{"compound": "scheelite-type CaMoO4", "space_group": "I41/a", "system": "+0.8% biaxial strain in the (100) plane", "method": "HSE06", "electron effective mass m* [m_e]": 2.31}
{"compound": "cubic TaAgO3", "space_group": "Pm-3m, No. 221", "method": "HSE06", "elastic stiffness c44 [GPa]": 72.93, "Hill-averaged Poisson ratio": 0.299, "longitudinal sound speed in the polycrystalline material [km/s]": 6.398, "S-wave velocity of the polycrystalline material [km/s]": 3.425, "Debye temperature derived from elastic moduli [K]": 492.1}
{"compound": "orthorhombic SrB2O4", "space_group": "Cccm, No. 66", "method": "r2SCAN", "calculated bandgap energy [eV]": 5.6}
{"compound": "trigonal Co6RhRu3", "space_group": "P3m1, No. 156", "system": "+1.5% strain applied along the [1-100] axis", "method": "r2SCAN", "remark": "doubtful", "near-Fermi-level density of states (DOS, window half-width ≈ 0.2 eV) [states/eV per atom]": 0.946, "strain-induced change in total energy [meV per atom]": 2.388, "uniaxial tensile stress (negative in compression) [GPa]": 4.304}
{"compound": "orthorhombic Al2MnGe", "space_group": "Cmcm, No. 63", "system": "under biaxial strain of -3% in the (010) plane", "method": "PBEsol", "net magnetization [μB/atom]": 0.2}
{"compound": "monoclinic WTi2ZrC4", "space_group": "C2/m, No. 12", "method": "SevenNet-l3i5 (machine-learned potential)", "volume per atom [Å³/atom]": 11}
{"compound": "YO2", "space_group": "P42/mnm", "method": "PBEsol", "spectral reflectance at 589 nm [%]": 60.27, "n at 589 nm": 0.378, "imaginary part of the refractive index at 589 nm": 1.380, "n at 193 nm": 2.506, "imaginary part of the refractive index at 193 nm": 0.235}
{"compound": "Ba2CdO3", "space_group": "I4/mmm", "method": "vdW-DF-C09", "calculated bandgap energy [eV]": 1.5}
{"compound": "tetragonal AlAuSc2", "space_group": "P4/mmm, No. 123", "system": "lattice parameters set to Sc2AuIn values", "method": "r2SCAN", "near-Fermi-level density of states (DOS, window half-width ≈ 0.2 eV) [states/eV per atom]": 0.570, "Fermi-surface average of vF [10⁵ m/s]": 4.383}
{"compound": "cubic InMn4Ti", "space_group": "F-43m, No. 216", "method": "r2SCAN", "remark": "doubtful", "net magnetization [μB/atom]": 2.1}
{"compound": "Mo2As3", "space_group": "C2/m", "system": "+1.6% biaxial strain in the (001) plane", "method": "PBEsol", "volume per atom [Å³/atom]": 17}
{"compound": "tetragonal Pd12W2V", "space_group": "I4/m, No. 87", "method": "PBEsol", "calculated bandgap energy [eV]": 0.0}
{"compound": "cubic Mg2GeSe4", "space_group": "Fd-3m, No. 227", "system": "under biaxial strain of +1.5% in the (001) plane", "method": "PET-OMat-S (machine-learned potential)", "strain-induced change in total energy [meV per atom]": 2.431, "mean biaxial stress (tension positive) [GPa]": 0.878}
{"compound": "cubic In2Sc6N", "space_group": "Fm-3m, No. 225", "method": "HSE06", "near-Fermi-level density of states (DOS, window half-width ≈ 0.2 eV) [states/eV per atom]": 0.760}
{"compound": "trigonal Pt3V2S4Se6", "space_group": "P3m1, No. 156", "system": "under biaxial strain of +1.5% in the (0001) plane", "method": "MS0", "maximum local spin moment [Bohr magnetons]": 1.607}
{"compound": "tetragonal SnMnSr", "space_group": "P4/nmm, No. 129", "method": "r2SCAN", "maximum local spin moment [Bohr magnetons]": 4.145}
{"compound": "rhombohedral Cr2Ti2HfN5", "space_group": "R3m, No. 160", "method": "TASK", "remark": "doubtful", "net magnetization [μB/atom]": 0.5}
{"compound": "tetragonal Co2FeSi", "space_group": "P4/mmm, No. 123", "method": "PBEsol", "frequency of the lowest Γ-point optical mode (negative values denote imaginary frequencies) [1/cm]": 154.7}
{"compound": "tetragonal Cu2BeGeTe4", "space_group": "I-4, No. 82", "method": "PBEsol", "volume per atom [Å³/atom]": 25}
{"compound": "tetragonal Pb2CdBeAs4", "space_group": "I-4, No. 82", "system": "ε = -3.6% along [110], all other strain components zero", "method": "PBEsol", "near-Fermi-level density of states (DOS, window half-width ≈ 0.2 eV) [states/eV per atom]": 0.084, "strain-induced change in total energy [meV per atom]": 10.45, "uniaxial tensile stress (negative in compression) [GPa]": -3.611}
{"compound": "2H-MoTe2", "method": "r2SCAN+rVV10", "lattice parameter a [Å]": 3.542, "lattice parameter c [Å]": 14.18, "density [g/cm^3]": 7.568, "nearest-neighbor distance averaged over all atoms [Å]": 2.721, "minimum first-shell distance around Mo [Å]": 2.721, "longest center-to-vertex distance in the Mo coordination polyhedron [Å]": 2.721, "experiment": "a = 3.52, c = 13.91 Å (single crystal, 100 K, single-crystal X-ray diffraction), density 7.7 g/cm³ (hexagonal, 298 K)"}
{"compound": "monoclinic ReTa4Te10", "space_group": "Cm, No. 8", "method": "rVV10", "volume per atom [Å³/atom]": 28}
{"compound": "orthorhombic Na2RbP", "space_group": "Pmmn, No. 59", "method": "PBEsol", "Debye temperature derived from elastic moduli [K]": 221.6}
{"compound": "HfMn2Al5", "space_group": "I4/mmm", "method": "MS-B86bl", "near-Fermi-level density of states (DOS, window half-width ≈ 0.4 eV) [states/eV per atom]": 0.390, "maximum local spin moment [Bohr magnetons]": 2.539}
{"compound": "In3AsSb2", "space_group": "P-3m1", "system": "-0.8% uniaxial strain along [0001]", "method": "r2SCAN", "mean transverse normal strain [%]": 0.298}
{"compound": "monoclinic Mn2Cu2TeO6", "space_group": "C2/m, No. 12", "method": "SOGGA", "remark": "not the ground state; doubtful: it includes the strain energy of another functional's geometry", "enthalpy of formation [eV/atom]": -1.0}
{"compound": "tetragonal ordered Cd0.8Zn0.2S", "space_group": "I-4m2, No. 119", "system": "under biaxial strain of -0.8% in the (001) plane", "method": "r2SCAN", "volume per atom [Å³/atom]": 24}
{"compound": "Cu4NiCd", "space_group": "P4/mmm", "system": "on the lattice of Pt4NiCd", "method": "HSE06", "calculated bandgap energy [eV]": 0.0}
{"compound": "cubic Mo9Ta3W4", "space_group": "Pm-3m, No. 221", "system": "under biaxial strain of +1.6% in the (110) plane", "method": "EAM (force field)", "strain-induced change in total energy [meV per atom]": 10.87, "mean biaxial stress (tension positive) [GPa]": 6.569}
{"compound": "monoclinic MgGeAl2In2O8", "space_group": "Cm, No. 8", "method": "GAM", "electron effective mass m* [m_e]": 1.31}
{"compound": "orthorhombic Al2PdDy", "space_group": "Cmcm, No. 63", "method": "r2SCAN", "near-Fermi-level density of states (DOS, window half-width ≈ 0.2 eV) [states/eV per atom]": 0.950, "spin polarization near the Fermi level [%]": -62.16, "maximum local spin moment [Bohr magnetons]": 4.798}
{"compound": "LaLuAl2O6", "space_group": "P-3m1", "method": "DD-r2SCANH", "strong-absorption edge at α = 10 × 10⁴ cm⁻¹ [eV]": 7.221, "spectral reflectance at 589 nm [%]": 9.189, "n at 589 nm": 1.870, "imaginary part of the refractive index at 589 nm": 0.000, "n at 193 nm": 2.181, "imaginary part of the refractive index at 193 nm": 0.002}